{"formula": "1T-platinum(IV) selenide", "xc": "PBE+D3(BJ)", "a-axis length [Å]": 3.772, "c-axis lattice parameter [Å]": 4.819, "experiment": "a = 3.728, c = 5.081 Å (Cd(OH)2 type, 293 K, X-ray powder diffraction)"}
{"formula": "delafossite YCuO2", "sg": "R-3m", "xc": "PBEsol", "a-axis length [Å]": 3.511, "c-axis lattice parameter [Å]": 16.91, "experiment": "a = 3.533, c = 17.136 Å (delafossite)"}
{"formula": "F2 Na1 Rb1", "sg": "P4/mmm", "xc": "r2SCAN", "a-axis length [Å]": 3.744, "c-axis lattice parameter [Å]": 5.281, "crystal density [g/cm3]": 3.286, "mean NN distance [Å]": 2.641, "shortest interatomic contact [Å]": 2.641}
{"formula": "Lu1 Zr1", "sg": "Cm", "xc": "PBEsol", "a-axis length [Å]": 11.93, "lattice constant b [Å]": 3.294, "c-axis lattice parameter [Å]": 11.48, "crystal density [g/cm3]": 8.981, "mean NN distance [Å]": 3.155, "β angle of the conventional unit cell [deg]": 119.2}
{"formula": "Sc2Sb2S3Te3", "case": "sheet", "xc": "PBEsol", "a-axis length [Å]": 3.913, "lattice constant b [Å]": 7.005, "mean NN distance [Å]": 2.674, "thickness excluding van der Waals radii [Å]": 6.701, "average distance from S to its 3 nearest neighbors [Å]": 2.607}
{"formula": "Ag1 Ga2 Hf1", "sg": "P4/mmm", "xc": "PBE", "a-axis length [Å]": 4.217, "c-axis lattice parameter [Å]": 3.958}
{"formula": "Ti3NbCo8", "sg": "P-4m2", "xc": "PBEsol", "a-axis length [Å]": 4.656, "c-axis lattice parameter [Å]": 6.586, "crystal density [g/cm3]": 8.232, "mean NN distance [Å]": 2.452, "average distance from Nb to its 16 nearest neighbors [Å]": 2.767}
{"formula": "Cd1 Hg1 I1 P1", "sg": "Pmm2", "xc": "PBEsol", "a-axis length [Å]": 4.424, "lattice constant b [Å]": 4.467, "c-axis lattice parameter [Å]": 6.363}
{"formula": "Mo4 S1 Se7", "sg": "P3m1", "case": "point defect Al_Mo (site 2 of 4), site fraction 1/12", "xc": "r2SCAN+D3(BJ)", "a-axis length [Å]": 3.306, "c-axis lattice parameter [Å]": 25.75, "⟨d⟩ from the doped site to its 6 NNs [Å]": 2.553, "change in average atomic volume [%]": 0.967}
{"formula": "TaN", "sg": "P-62m", "xc": "PBEsol", "a-axis length [Å]": 5.186, "c-axis lattice parameter [Å]": 2.896, "crystal density [g/cm3]": 14.40, "mean NN distance [Å]": 2.078, "shortest interatomic contact [Å]": 2.039, "experiment": "a = 5.191, c = 2.906 Å (ε, hexagonal), density 14.36 g/cm³ (hexagonal, theoretical density)"}
{"formula": "Sc2VN3", "sg": "P-3m1", "case": "Cd substituting for V, 1 in 4", "xc": "LDA", "a-axis length [Å]": 3.085, "c-axis lattice parameter [Å]": 7.462, "⟨d⟩ from the doped site to its 6 NNs [Å]": 2.244, "change in average atomic volume [%]": 4.134}
{"formula": "silver indium ditelluride (AgInTe₂)", "sg": "R3̄m", "case": "point defect Mg_In, site fraction 1/7", "xc": "r2SCAN", "a-axis length [Å]": 4.254, "c-axis lattice parameter [Å]": 20.69, "⟨d⟩ from the doped site to its 6 NNs [Å]": 2.988, "change in average atomic volume [%]": -0.715}
{"formula": "demicheleite-(Br) (bismuth thiobromide)", "xc": "PBE+D3(BJ)", "a-axis length [Å]": 8.154, "lattice constant b [Å]": 4.054, "c-axis lattice parameter [Å]": 9.730, "experiment": "a = 8.02, b = 4.01, c = 9.7 Å (diffraction, on the paper's own axes)"}
{"formula": "Hf1 N2 O2 W1", "sg": "Pc", "xc": "PBEsol", "a-axis length [Å]": 5.004, "lattice constant b [Å]": 5.038, "c-axis lattice parameter [Å]": 5.198, "crystal density [g/cm3]": 10.85, "mean NN distance [Å]": 1.977, "β angle of the conventional unit cell [deg]": 99.28}
{"formula": "WRuO4", "case": "(010) film, about 14 Å thick ({110} on the underlying tetragonal axes)", "xc": "PBEsol", "a-axis length [Å]": 2.774, "lattice constant b [Å]": 6.764, "mean NN distance [Å]": 1.943, "thickness excluding van der Waals radii [Å]": 12.99}
{"formula": "RhB", "sg": "P63/mmc", "xc": "PBEsol", "a-axis length [Å]": 3.369, "c-axis lattice parameter [Å]": 4.085, "crystal density [g/cm3]": 9.406, "mean NN distance [Å]": 2.120, "shortest interatomic contact [Å]": 2.043, "experiment": "a = 3.309, c = 4.224 Å (hexagonal)"}
{"formula": "Ti4GeC3", "sg": "P-43m", "xc": "PBE", "a-axis length [Å]": 4.977}
{"formula": "LaYNb2O8", "sg": "C2", "xc": "PBE", "a-axis length [Å]": 7.319, "lattice constant b [Å]": 11.38, "c-axis lattice parameter [Å]": 5.217}
{"formula": "stannite-type CuZn₂GaS₄", "xc": "PBEsol", "a-axis length [Å]": 5.324, "c-axis lattice parameter [Å]": 10.59, "experiment": "a = 5.363, c = 10.587 Å (299 K, diffraction)"}
{"formula": "Nb1 S3 Se1 W1", "sg": "P3m1", "case": "point defect As_S (site 2 of 3), site fraction 1/12", "xc": "PBE+D3(BJ)", "a-axis length [Å]": 3.274, "c-axis lattice parameter [Å]": 12.03, "⟨d⟩ from the doped site to its 3 NNs [Å]": 2.544, "change in average atomic volume [%]": 0.022}
{"formula": "C2 Si1 W1", "sg": "P3m1", "case": "point defect B_C (next to 3 Si and 1 W), site fraction 1/16", "xc": "PBE", "a-axis length [Å]": 3.146, "c-axis lattice parameter [Å]": 11.05, "⟨d⟩ from the doped site to its 4 NNs [Å]": 2.009, "change in average atomic volume [%]": 1.182}
{"formula": "C1 V2", "sg": "P3̄m1", "case": "biaxially strained by +2.25% in the (0001) plane", "xc": "PBEsol", "a-axis length [Å]": 2.924, "c-axis lattice parameter [Å]": 4.434, "experiment": "unstrained C1 V2 (Mo2C type, P-3m1): a = 2.9, c = 4.587 Å"}
{"formula": "Ga3 In1 Sb4", "sg": "Cm", "xc": "PBE", "a-axis length [Å]": 16.58, "lattice constant b [Å]": 4.454, "c-axis lattice parameter [Å]": 7.732}
{"formula": "iridium(IV) oxide (IrO₂)", "sg": "P4₂/mnm", "case": "point defect Rh_Ir, site fraction 1/8", "xc": "PBEsol", "a-axis length [Å]": 4.484, "c-axis lattice parameter [Å]": 3.153, "⟨d⟩ from the doped site to its 6 NNs [Å]": 1.981, "change in average atomic volume [%]": -0.394}